Simulation summary

| Formula | Symmetry | Case | Theory | Volume [A^3/atom] | experiment |
|---|---|---|---|---|---|
| ordered In0.2Al0.8P | #8 | - | r2SCAN+SOC | 21.5 | - |
| MoTi3CN | #38 | - | SOGGA | 12.2 | - |
| InGa2Sb3 | #25 | - | r²SCAN | 30.9 | - |
| ε-Ag3Sn | - | - | TM | 18.2 | volume = 18.49 Å³/atom (diffraction) |
| BGa2As2Sb | P3m1 | - | WC | 21.1 | - |
| SrCa2As2 | P-3m1 | +2.4% biaxial strain in the (0001) plane | GGA-PBEsol | 30.0 | - |
| scheelite-type lutetium arsenate | - | - | optB88-vdW | 11.5 | LuAsO4 (I41/amd): volume = 12.53 Å³/atom (diffraction) |
| Ti2Pt2GeSi | #160 | - | SevenNet-0 (machine-learned potential) | 17.5 | - |
| ordered Ta0.5Nb0.5W3 | #123 | - | r²SCAN | 16.3 | - |
| aluminum niobate (AlNbO4) | #65 | +3% [100] uniaxial strain | r²SCAN | 10.6 | - |
| La4AsPBr4 | C2/m | - | rVV10 | 32.4 | - |
| Ca4As2HI | R-3m | - | r2SCAN+SOC | 26.7 | - |
| ZrSn2Se6 | P-3m1 | - | HSE06+D3(BJ) | 24.3 | - |
| YPd2Al3 | #191 | biaxially strained by +1.5% in the (10-10) plane | HSE | 17.8 | - |
| GaAl2BP4 | #6 | - | HSE | 18.0 | - |
| RbMgZnBO3Br2 | R3 | - | SevenNet-l3i5 (machine-learned potential) | 24.8 | - |
| BeZnSi2P4 | #82 | - | r²SCAN | 17.8 | - |
| In3P2Sb | #8 | - | r²SCAN | 28.7 | - |
| GaAl3P3As | #160 | - | GGA-PBEsol | 21.0 | - |
| PrGaSe2 | #6 | - | GGA-PBEsol | 22.7 | - |
| zinc-blende cadmium sulfide | #216 | - | GGA-PBEsol | 24.8 | volume = 24.81 Å³/atom (diffraction) |
| Lu5TlWO12 | #1 | - | GGA-PBEsol | 12.8 | - |
| SrLiIn4Pd2 | #71 | - | PET-OMat-S (machine-learned potential) | 23.0 | - |
| SrCaSn2TeS3 | Pm | - | GGA-PBEsol | 27.0 | - |